[DFT-PBEsol] orthorhombic AgAl [Cmmm]: cell volume per atom = 16.4 A^3/atom; vs experiment: AgAl (R-3m): volume 17.18 Å³/atom (diffraction)
[DFT-PBEsol] cubic perovskite PbHfO₃, started as Pmmm: theoretical band gap = 2.39 eV; vs experiment: PbHfO3 (perovskite, Pbam): band gap 3.4 eV (optical measurement)
[AM05] fcc Ni: density of states within about 0.2 eV of the Fermi energy = 1.625 states/eV per atom, mean carrier speed at the Fermi energy = 2.950 10⁵ m/s, electron spin polarization in an energy window around E_F = -79.33 %, Voigt–Reuss–Hill shear modulus = 115.3 GPa, modulus of elasticity (Hill average) = 297.3 GPa, elastic constant C11 = 329.5 GPa; vs experiment: shear modulus 76 GPa (electroformed), Young's modulus 206 GPa (fcc), C11 250 GPa (298 K)
[DFT-PBEsol] HfTi7Si8 [Pm], +1% uniaxial strain along [010]: cell volume per atom = 14.9 A^3/atom
[DFT-PBEsol] hexagonal HfZrPd₂Al₂ [P6̄2m]: density = 8.617 g/cm3, mean nearest-neighbor separation = 2.664 Å, cell length a = 7.152 Å, c lattice constant = 7.001 Å, average first-shell bond length around the Pd site = 2.709 Å
[DFT-PBE] CuAu-ordered CuInS₂ [P4̄m2], +2% uniaxial strain along [100], other dimensions held: E(ε) − E(0) = 2.566 meV/atom, σ (uniaxial, tension positive) = 2.074 GPa
[MEAM (force field)] cubic AlN [Fm3̄m], -0.8% biaxial strain in the (111) plane: wavenumber of the lowest-lying optical phonon at the Brillouin zone centre (negative if imaginary) = 464.5 cm⁻¹
[DFT-PBEsol] orthorhombic Ti₂Hf₃Nb₂C₇ [Imm2]: density of states within about 0.4 eV of the Fermi energy = 0.245 states/eV per atom
[rev-vdW-DF2] Nb2WMoS8 [P-6m2], +0.5% uniaxial strain along [11-20]: cell volume per atom = 18.6 A^3/atom
[DFT-PBEsol] rhombohedral La₂FeAlO₆ [R3̄]: cell length a = 5.363 Å, c lattice constant = 13.00 Å, density = 7.027 g/cm3, mean nearest-neighbor separation = 2.007 Å, shortest center-to-vertex distance in the O coordination polyhedron = 1.888 Å, d_max from O to its first coordination shell = 1.915 Å
[MACE-MPA-0 (machine-learned potential)] monoclinic TaNbW₂ [P2/m], +2% biaxial strain in the (001) plane: cell volume per atom = 17.3 A^3/atom
[DFT-PBEsol] cubic MnCoAgGe [F4̄3m]: net magnetic moment μ = 1.04 μ_B/atom
[DFT-PBEsol] monoclinic Ge [C2/m]: theoretical band gap = 0.00 eV
[DFT-PBEsol] B27 FeB: net magnetic moment μ = 0.58 μ_B/atom; vs experiment: saturation moment per atom 0.56 μB (FeB type, bulk magnetic measurements)
[PET-OMAD-S+D3(BJ) (machine-learned potential)] hexagonal Ga₂SeS [P6̄m2], +2% uniaxial strain along [1-100], other dimensions held: E(ε) − E(0) = 2.791 meV/atom, σ (uniaxial, tension positive) = 2.007 GPa
[HSE06@PBE] trigonal BaCa₂F₆ [P3̄m1], P-3m1 order with 17% unlike pairs: theoretical band gap = 8.85 eV
[DFT-PBEsol] cubic Mg₂AgCd [Fm3̄m]: cell length a = 6.713 Å, density = 5.903 g/cm3, mean nearest-neighbor separation = 2.907 Å, shortest center-to-vertex distance in the Cd coordination polyhedron = 2.907 Å, d_max from Cd to its first coordination shell = 2.907 Å
[DFT (r2SCAN)] rhombohedral CdSnO₃ [R32], +1.5% biaxial strain in the (0001) plane: E(ε) − E(0) = 5.547 meV/atom, average in-plane stress (tensile positive) = 4.552 GPa
[DFT-PBEsol] rock salt CaO: theoretical band gap = 3.55 eV; vs experiment: band gap 7.0 eV
[DFT (r2SCAN)] monoclinic Ag₃Au₂InSn₂ [Pm], -2.4% uniaxial strain along [001]: d_max from Ag to its first coordination shell = 3.341 Å, mean transverse strain ε_trans = 0.983 %
[DFT-PBE] LuGa3O6 [Cm], -1.2% biaxial strain in the (010) plane: theoretical smallest direct gap = 2.305 eV
[DFT-PBE] cubic perovskite BaCrO3 [Pm-3m] (remark: not the ground state): cell volume per atom = 12.5 A^3/atom
[DFT-PBE] rhombohedral Nb₂CSi [R3̄m]: E_form = -0.45 eV/atom
[DFT-PBEsol] GeS₂, 2D form, +3% uniaxial strain in its plane, at right angles to a shortest lattice vector, other dimensions held: mean nearest-neighbor separation = 2.250 Å, thickness excluding van der Waals radii = 2.823 Å, shortest center-to-vertex distance in the S coordination polyhedron = 2.242 Å, d_max from S to its first coordination shell = 2.265 Å